Pt₅CuP (P4/mmm) was studied in BEEF-vdW, where its DOS within ~0.2 eV of EF equals 0.810 states/eV per atom.

Al7PAs6 (R3m) was studied in HSE06+D3(BJ), where its theoretical Eg (direct) equals 2.854 eV.

Sc₄Ti₂N (I4/mmm) was studied in PET-OMat-S (machine-learned potential), where its volume per atom equals 20.5 Å3/atom.

Within r2SCAN+D3(BJ), C4H4N8O2 (P21/c) (at 4.5 GPa) is found to have a maximum distance from C to its first-shell neighbors of 1.408 angstrom and a ΔV/V0 of -14.02 %.

RbAuF6 (R-3) was studied in DFT-r2SCAN (remark: doubtful), where its me* equals 5.03 m₀.

Sr₂CaMgCl₈ (Cmmm) was studied in DFT-HSE06, where its theoretical Eg (direct) equals 6.189 eV.

La₃TiO₄Cl₅ (Pnma) (ε_biax = -3% in the (100) plane) was studied in DFT-HSE06, where its unit cell dimension a equals 17.45 angstrom, its b-axis length equals 3.934 angstrom, its length of lattice vector c equals 14.31 angstrom, its density ρ equals 4.771 g/cm³, its mean nearest-neighbour distance equals 2.394 angstrom and its shortest bond length from La to its first coordination sphere equals 2.224 angstrom. In experiments on La3TiO4Cl5 (Pnma), a = 16.76, b = 4.099, c = 14.634 Å (single crystal, single-crystal structure determination, on the paper's own axes).

SrY₄S₅ (R3̄m) was studied in DFT (LDA) (remark: doubtful), where its DOS within ~0.2 eV of EF equals 0.354 states/eV per atom.

Within HSE12s, Y₆WO₁₂ (R3̄) is found to have a theoretical E_gap of 4.80 eV.

Within r2SCAN+D3(BJ)-ATM+SOC, ScBi₂AlGaN₅ (Cm) is found to have a volume per atom of 14.7 Å3/atom.

rhombohedral LaFeO₃ (R3̄c) (uniaxial strain ε = +1% along [112̄0]) was studied in DFT-r2SCAN, where its density ρ equals 6.568 g/cm³, its mean nearest-neighbour distance equals 2.090 angstrom and its strain averaged over the two transverse directions equals -0.248 %. In experiments on unstrained LaFeO3 (perovskite, Pnma), the density is 6.631 g/cm³ (from unit-cell volume).

Within DFT-r2SCAN, V₂CrC₂ (Cmc2₁) (remark: doubtful: two programs disagree under PBEsol) is found to have a 589 nm reflectivity of 58.09 % and an Im(ñ) at 589 nm of 3.619.

W2TaSe4Te2 (P3m1) was studied in r2SCAN+rVV10, where its DOS within ~0.2 eV of EF equals 0.526 states/eV per atom.

cotunnite HfO₂ (ε_biax = +1.5% in the (001) plane) was studied in mTASK, where its direction-averaged hole mass mh (harmonic mean) equals 1.127 m₀.

Within DFT-PBEsol, Ni₅Co₂Pt₄ (Cm) is found to have an average distance from the Pt site to its 12 nearest neighbors of 2.615 angstrom.

Within DSH, AgRa₂ReO₆ (Fm3̄m) is found to have a theoretical Eg (direct) of 3.396 eV.

Within r2SCAN+D3(BJ), Hg₂SO₄ (P2/c) (ε_biax = -1.2% in the (001) plane) is found to have a volume per atom of 16.5 Å3/atom. Experiment gives unstrained Hg2SO4 (P2/c) a volume of 16.61 Å³/atom (diffraction).

Ti₂CN (P3m1) was studied in DFT-r2SCAN, where its formation enthalpy equals -1.31 eV per atom.

Within DFT-HSE06, Pt₂Si₃ (P6₃/mmc) (ε_biax = +2% in the (101̄0) plane) is found to have a DOS within ~0.2 eV of EF of 0.221 states/eV per atom.

Zr₃PdNiCuAl₃ (P6̄) was studied in DFT-PBEsol, where its bulk modulus B0 equals 142 GPa.

C6H4S4 (P21/c) (at 1.5 GPa) was studied in r2SCAN+D3(BJ) (remark: doubtful), where its me* equals 1.17 m₀.

Ca₂LiIn₃Al₄ (P4̄m2) was studied in mBEEF, where its volume per atom equals 23.2 Å3/atom.

Co₃Ir₂Si₅ (P4/mmm) was studied in LDA+SOC, where its DOS within ~0.2 eV of EF equals 0.721 states/eV per atom, its max. atomic spin moment ms equals 0.178 μ_B and its largest orbital moment magnitude on any atom equals 0.005 μ_B.

MgCdZn₄Se₆ (P3m1) was studied in PET-OMAD-S (machine-learned potential), where its volume per atom equals 23.9 Å3/atom.

CrRh₄ (I4/m) (ε_biax = -3% in the (001) plane) was studied in DFT-PBEsol, where its magnetic moment equals 0.22 μB per atom.

Sr3RuO6 (C2/m) (-1.5% uniaxial strain along [100], other dimensions held) was studied in PET-OMat-S (machine-learned potential), where its strain energy Es equals 1.881 meV/atom and its uniaxial tensile stress (negative in compression) equals -2.711 GPa.

Within HISS, Hf6NiAs2 (P-62m) is found to have a volume per atom of 18.7 Å3/atom.

Nb₈Ni₃Pt (C2/m) was studied in vdW-DF2, where its DOS within ~0.4 eV of EF equals 0.847 states/eV per atom.

BaLuMn₂O₆ (P4/mmm) was studied in OFR2, where its volume per atom equals 11.2 Å3/atom.

BaAgPTe4 (I-4) was studied in DFT-PBEsol (remark: doubtful: it relaxed to a cell whose proportions differ from the given one's by over 8%), where its volume per atom equals 37.1 Å3/atom.

Within DFT-HSE06, chalcopyrite CuGaS₂ (uniaxial strain ε = -0.75% along [100]) is found to have a theoretical Eg (direct) of 2.208 eV, a direction-averaged hole mass mh (harmonic mean) of 0.507 m₀, a strain energy Es of 0.223 meV/atom and a uniaxial tensile stress (negative in compression) of -0.482 GPa. Measurements on unstrained CuGaS2 (chalcopyrite, I-42d) find a band gap of 2.4 eV. Measurements on unstrained CuGaS2 (I-42d) find a hole mass of 0.69 m_e (single crystal, Hall-effect analysis).

Au6In2Ag (C2/m) was studied in DFT (LDA) (remark: doubtful: it includes the strain energy of another functional's geometry), where its formation enthalpy equals -0.09 eV per atom.